{"compound": "cubic tantalum nitride", "method": "r²SCAN", "V/N [Å^3/atom]": 10.6, "measured": "TaN (P6/mmm): volume 11.28 Å³/atom (diffraction)"}
{"compound": "orthorhombic La4Rh3Au intermetallic", "space_group": "Pmm2", "system": "(001) slab", "method": "r²SCAN", "H adsorption energy (r2SCAN) [eV]": -0.86, "CO adsorption energy (r2SCAN) [eV]": -2.159, "r2SCAN adsorption energy of H relative to that of CO [eV]": 1.30}